[LDA+SOC] L10 CoPt in P4/mmm, -2% uniaxial strain along [001]: near-Fermi-level density of states (DOS, window half-width ≈ 0.2 eV) = 1.290 states/eV per atom, maximum atom-resolved spin moment = 1.715 μ_B, max. abs. orbital moment on a single atom = 0.085 μ_B; vs observed: CoPt (P4/mmm): ordered moment = 1.7 μB (for Co, on a powder)